Calculations on a (110) slab of NaCl-type lithium hydride (12.6 Å thick film) with PBE+D4 yield a VBM depth below vacuum of 4.30 eV.

When Bi2S3 (Pnma) is measured, the volume is 25.35 Å³/atom (diffraction). Calculations on Bi2S3 (bismuth sulfide) in R-3m with PET-OMat-S+D3(BJ) (machine-learned potential) yield a mean atomic volume of 25.6 Å³/atom.

With PBE, we obtain for orthorhombic MgSiN2 in Pna21 (remark: doubtful: it includes the strain energy of another functional's geometry) a ΔHf of -1.12 eV atom⁻¹.

Measurements on NiO (Fm-3m) find a work function of 6.3 eV (photoemission spectroscopy). With rev-vdW-DF2, we obtain for a (110) slab of NiO (nickel oxide) in Fm-3m (5.7 Å thick film) (remark: doubtful) a WF of 5.26 eV.

With LAK, we obtain for the point defect S_Se in orthorhombic silver selenide (1 in every 8 substituted) (remark: doubtful: it includes the strain energy of another functional's geometry) a substitution energy of 0.00 eV.

Calculations on As substituting for Te (next to 3 W) in WMoS2Te2 in P3m1 (1 in 8) with PBE+D3(BJ) yield a calculated occupied-unoccupied gap of 0.000 eV.

With PBE, we obtain for the point defect Va_Nb[0] (site 1 of 2) in N3Nb2V in Pmn2_1 (24 atoms/cell) (remark: doubtful: the moment doesn't fit the electron count, so bands are partly filled on this k-mesh) a cell spin magnetic moment of 1.208 Bohr magnetons and a largest single-site spin moment (m_max) of 0.527 Bohr magnetons.

With r²SCAN+rVV10, we obtain for a (110) slab of niobium iron antimonide half-Heusler (4.2 Å thick film) (remark: doubtful) a surface formation energy of 2.22 J m⁻².

Calculations on the point defect Sn_Al (next to 8 Al, 3 Nb and 1 Ta) in Al6NbTa in C2/m (1 in every 18 substituted) with PBEsol yield a lattice parameter along the a axis of 9.393 Å, a unit cell dimension b of 3.850 Å, a c-axis lattice parameter of 7.703 Å, an average of the 12 shortest interatomic distances from the doping site of 2.882 Å and a volume change per atom of 1.681 %.

Calculations on HfTaAlC in P-3m1 with PBE yield a lattice parameter along the a axis of 3.183 Å and a c-axis lattice parameter of 14.15 Å.

With r2SCAN, we obtain for a (010) slab of Mg3Pb2Se6Sn in C2/m (18.5 Å thick film) a surface formation energy of 0.47 J m⁻².

Calculations on the point defect Zn_In (site 1 of 2) in InN3Sc2 in Amm2 (1 in every 4 substituted) with MACE-MPA-0 (machine-learned potential) yield a substitution energy of 0.33 eV.

With PBE+D3(BJ), we obtain for a sheet of AlGaTe2 in P3m1 (2-layer slab) (remark: doubtful) an EA of 3.51 eV.

Calculations on Cd5MgS5Se in P31m with HSE06@PBE yield a calculated minimum vertical band gap of 2.230 eV.

Calculations on the point defect Va_B[0] in AlB2-type vanadium diboride in P6/mmm (in the boron-rich limit, using a cell of 24 atoms) with PET-OMAD-S (machine-learned potential) yield a formation enthalpy of 1.03 eV.

Calculations on MoO9W2 in Cmmm with PBEsol yield a ρ_calc of 5.628 g cm⁻³, a mean nearest-neighbor separation of 1.898 Å, a lattice parameter along the a axis of 7.391 Å, a unit cell dimension b of 12.78 Å, a c-axis lattice parameter of 3.796 Å and a mean nearest-neighbour (NN) distance of tungsten for a coordination number of 6 of 1.901 Å.

Calculations on MgPb4S2Se4Sn in P2/m with PBE yield a mean nearest-neighbour (NN) distance of sulfur for a coordination number of 6 of 2.963 Å and a mean nearest-neighbour (NN) distance of selenium for a coordination number of 6 of 3.035 Å.

Calculations on the (11-20) surface of GaAl4P3As2 in R3m (5.9 Å film) with WC (remark: doubtful: it includes the strain energy of another functional's geometry) yield a surface formation energy of 0.96 J m⁻².

With PBE0@PBE, we obtain for a sheet of gamma-indium monoselenide in R3m (2-layer slab) a VBM depth below vacuum of 6.32 eV.

Calculations on the (11-20) surface of Al5P3As2 in R3m (5.9 Å film) with PBE+D3(BJ) yield a calculated minimum vertical band gap of 0.378 eV.

Measurements on bulk PbI2 (hexagonal, P-3m1) find a band gap of 2.3 eV (300 K, direct). Calculations on a (001) slab of PbI2 (lead iodide) in P4_2/mnm (9.5 Å thick film) with HSE06@PBE yield a calculated minimum vertical band gap of 2.962 eV.

As measured, YTaO4 (P2/c) has an optical gap of 5.1 eV (at an unstated temperature, from absorption and luminescence, on a powder). Calculations on the point defect H_i[0] in M'-type yttrium tantalate (24 atoms/cell) with HSE06@PBE yield a calculated largest gap near EF of 4.489 eV, a calculated occupied-unoccupied gap of 1.279 eV, a cell spin magnetic moment of 1 Bohr magnetons and a largest single-site spin moment (m_max) of 0.422 Bohr magnetons.

With HSE06@PBE, we obtain for a (100) film of Al2O3 (alumina) (around 12 Å in thickness) a calculated minimum vertical band gap of 6.361 eV.

With PBE+D3(BJ), we obtain for the point defect Va_S[0] (site 2 of 3) in Al4S3Se in P3m1 (32-site supercell, all Δμ = 0 relative to the elemental phases) a formation enthalpy of 3.84 eV.

Calculations on a (001) slab of diamond-cubic germanium in Fd-3m (film thickness: 4.3 Å, termination: H) with PET-MAD-S 1.6 (machine-learned potential) yield a surface formation energy with respect to the bulk and H2 molecules of 0.742 J m⁻².

Calculations on a (100) slab of BiO8Si2Ta in I-4m2 (3.4 Å thick film) with PBE yield an EA of 4.81 eV.

Experiment gives Ga0.75Al0.25As (alloy, F-43m) a band gap of 1.81 eV (film, 300 K, direct, reflectivity). Calculations on AlAs4Ga3 in Amm2 with PBE yield a calculated largest gap near EF of 0.445 eV and a calculated occupied-unoccupied gap of 0.445 eV.

Calculations on the point defect Bi_W in S2Se2VW in P3m1 (1 in every 4 substituted) with r²SCAN+D3(BJ) yield a density of electronic states g(E) within roughly 0.4 eV on either side of the Fermi level of 0.320 states/eV per atom, a spin polarization around the Fermi energy of 13.96 %, a cell spin magnetic moment of 5.367 Bohr magnetons and a largest single-site spin moment (m_max) of 1.074 Bohr magnetons.

With PBEsol, we obtain for Al5Ni2 in C2/m a mean atomic volume of 13.8 Å³/atom.

Calculations on the point defect Va_N[0] (next to 2 Ti and 4 Zr) in N2TiZr in P4/mmm (32-site supercell, all Δμ = 0 relative to the elemental phases) with LDA (remark: doubtful: it includes the strain energy of another functional's geometry) yield a formation enthalpy of 4.08 eV.

Calculations on the point defect Si_Sn[0] in GeSi2Sn in P-4m2 (32-site supercell, all Δμ = 0 relative to the elemental phases) with PET-MAD-S 1.6 (machine-learned potential) yield a formation enthalpy of -0.31 eV.

Calculations on a (100) slab of MoW in Cmmm (4.7 Å thick film) with PBEsol yield a WF of 4.22 eV.